DFT results

B2 RuAl (Pm-3m) | PBEsol | a: 2.976 Å | crystallographic density D<sub>x</sub>: 8.065 g/cm3 | mean nearest-neighbour (NN) spacing: 2.578 Å | shortest Al–neighbor distance in the first coordination shell: 2.578 Å | longest Al–X distance (X = first-shell neighbor): 2.578 Å; vs experimental value: a = 2.992 Å (diffraction), density = 7.87 g/cm³ (CsCl type (B2), theoretical density)
zinc-blende AlAs (F-43m), +0.8% uniaxial strain along [001] | HSE06@PBE | calculated min. direct gap: 2.730 eV; vs experimental value: unstrained AlAs (zincblende, F-43m): smallest direct gap = 3.1 eV (low temperature)
CsF<sub>2</sub>K (P4/mmm) | PBE+D3(BJ) | V/N: 24.4 Å³ per atom
zinc-blende cadmium selenide (F-43m) | PBEsol | bulk modulus K: 52 GPa; vs experimental value: CdSe (wurtzite, P63mc): bulk modulus = 53 GPa
magnesium telluride (MgTe) (F-43m) | PET-OMAD-S (machine-learned potential) | modulus of rigidity (Hill average): 9.02 GPa | Young's modulus (Voigt–Reuss–Hill average): 25.18 GPa | stiffness matrix element C11: 46.77 GPa | stiffness matrix element C12: 37.42 GPa | stiffness matrix element C44: 13.97 GPa | highest Gamma-point phonon wavenumber of the calculated cell: 273.3 cm^-1
C<sub>2</sub>SiZr (R3m) | LDA | effective mass of electrons: 0.50 m0
BeCdSSe (P3m1) | PBE (remark: without LO-TO splitting) | highest optical phonon frequency at Γ: 505 cm^-1
rock-salt magnesium sulfide (Fm-3m) | PBE | calculated band gap: 2.82 eV
WTaSi (Ima2) | PBE | electronic density of states near the Fermi level (within about 0.2 eV): 0.730 states/eV per atom
bcc sodium | SevenNet-l3i5 (machine-learned potential) | V/N: 36.7 Å³ per atom; vs experimental value: volume = 37.71 Å³/atom (5 K, diffraction)
boron nitride (BN) (P-6m2) | LDA | calculated band gap: 4.19 eV; vs experimental value: optical gap = 6.04 eV (deep-UV cryogenic micro-photoluminescence of the exciton)
BaAlSiH (P3m1), -1.6% uniaxial strain along [0001] | PBEsol | bulk modulus K: 55 GPa
wurtzite AlN (P63mc), +2% biaxial strain in the (0001) plane | GLLB-SC | calculated min. direct gap: 5.925 eV; vs experimental value: unstrained AlN (adamantine, P63mc): band gap = 6.2 eV (300 K)
AuO<sub>2</sub>Sc (P6<sub>3</sub>/mmc), at the lattice parameters of ScAgO<sub>2</sub> | AM05 | effective mass of electrons: 0.58 m0
Mo<sub>2</sub>TaW (Cmm2) | PBEsol | Poisson's ratio (Hill): 0.307 | polycrystalline longitudinal sound velocity: 5.467 km/s | v<sub>t</sub> (polycrystal): 2.886 km/s | Debye temperature derived from elastic moduli: 381.9 K
Rh3Ag (P4/mmm) | MACE-MPA-0 (machine-learned potential) | min. optical phonon freq. at Γ (imag. as negative): 84.15 cm^-1